DFT-PBEsol gives β-tritin tetranitride (remark: without LO-TO splitting) a highest phonon wavenumber at q = 0 (without LO–TO splitting) of 758 1/cm.
rVV10 predicts that AgBP2S6 (space group C2) (remark: without LO-TO splitting) has a highest phonon wavenumber at q = 0 (without LO–TO splitting) of 625 1/cm.
SevenNet-0+D3(BJ) (machine-learned potential) predicts that Hf3TiS8 (space group P2/m, #10) (remark: without LO-TO splitting) has a highest phonon wavenumber at q = 0 (without LO–TO splitting) of 341 1/cm.
DFT-PBEsol predicts that Sc4AlN5 (space group I4/m, #87) (remark: without LO-TO splitting) has a highest phonon wavenumber at q = 0 (without LO–TO splitting) of 593 1/cm.
DFT-PBEsol gives Sr2HfZrO6 (space group I4/m) (remark: without LO-TO splitting) a highest phonon wavenumber at q = 0 (without LO–TO splitting) of 807 1/cm.
PET-OMAD-S+D3(BJ) (machine-learned potential) gives Ga5P2As3 (space group Imm2, #44) (remark: without LO-TO splitting) a highest phonon wavenumber at q = 0 (without LO–TO splitting) of 373 1/cm.
DFT-PBEsol gives PdNiIn3 (space group P3m1) (remark: without LO-TO splitting) a highest phonon wavenumber at q = 0 (without LO–TO splitting) of 202 1/cm.
PET-OMAD-S+D3(BJ) (machine-learned potential) predicts that In5P4Sb (space group R3m, #160) (remark: without LO-TO splitting) has a highest phonon wavenumber at q = 0 (without LO–TO splitting) of 335 1/cm.
MACE-MPA-0 (machine-learned potential) predicts that NbNiSi (space group P42/mmc, #131) (remark: without LO-TO splitting) has a highest phonon wavenumber at q = 0 (without LO–TO splitting) of 245 1/cm.
PET-OMat-S (machine-learned potential) predicts that SrCuZnGe2 (space group I-4m2, #119) (remark: without LO-TO splitting) has a highest phonon wavenumber at q = 0 (without LO–TO splitting) of 207 1/cm.
DFT-PBEsol predicts that AuAgIn (space group F-43m, #216) (remark: without LO-TO splitting) has a highest phonon wavenumber at q = 0 (without LO–TO splitting) of 143 1/cm.
DFT-PBEsol gives TiNbSi4 (space group F222) (remark: without LO-TO splitting) a highest phonon wavenumber at q = 0 (without LO–TO splitting) of 429 1/cm.
SevenNet-0 (machine-learned potential) predicts that Ni2GeSi (space group Pmn21, #31) (remark: without LO-TO splitting) has a highest phonon wavenumber at q = 0 (without LO–TO splitting) of 340 1/cm.
PET-OMat-S+D3(BJ) (machine-learned potential) predicts that Li2ScBiS4 (space group C2/m, #12) (remark: without LO-TO splitting) has a highest phonon wavenumber at q = 0 (without LO–TO splitting) of 326 1/cm.
PET-OMat-S (machine-learned potential) gives Ni3In2Sb2 (space group C2/m, #12) (remark: without LO-TO splitting) a highest phonon wavenumber at q = 0 (without LO–TO splitting) of 220 1/cm.
DFT-PBEsol gives SrCdZnAs2 (space group P3m1, #156) (remark: without LO-TO splitting) a highest phonon wavenumber at q = 0 (without LO–TO splitting) of 191 1/cm.
DFT-PBEsol predicts that MnZnF2Cl2 (space group Cmmm) (remark: without LO-TO splitting) has a highest phonon wavenumber at q = 0 (without LO–TO splitting) of 395 1/cm.
DFT-PBEsol predicts that Zn5S2Te3 (space group R3m) (remark: without LO-TO splitting) has a highest phonon wavenumber at q = 0 (without LO–TO splitting) of 320 1/cm.
PBE+D3(BJ) predicts that a sheet of β-InSe (space group P63/mmc) (2 layers) (remark: without LO-TO splitting) has a highest phonon wavenumber at q = 0 (without LO–TO splitting) of 226 1/cm.
DFT-PBEsol predicts that BaSeS (space group Cc, #9) (remark: without LO-TO splitting) has a highest phonon wavenumber at q = 0 (without LO–TO splitting) of 329 1/cm.
PBE+D3(BJ) gives PbCdI4 (space group P2/m) (remark: without LO-TO splitting) a highest phonon wavenumber at q = 0 (without LO–TO splitting) of 124 1/cm.
DFT-PBE gives NiBi2 (space group C2/m, #12) (remark: without LO-TO splitting) a highest phonon wavenumber at q = 0 (without LO–TO splitting) of 203 1/cm.
As measured, ZrGeO4 (I41/a) has a highest zone-centre phonon of 802 cm⁻¹ (powder, Raman spectroscopy). MACE-MPA-0 (machine-learned potential) predicts that zirconium orthogermanate (ZrGeO4) (space group Cmmm, #65) (remark: without LO-TO splitting) has a highest phonon wavenumber at q = 0 (without LO–TO splitting) of 742 1/cm.
DFT-PBEsol gives NaLiAl2O4 (space group C2/m, #12) (remark: without LO-TO splitting) a highest phonon wavenumber at q = 0 (without LO–TO splitting) of 687 1/cm.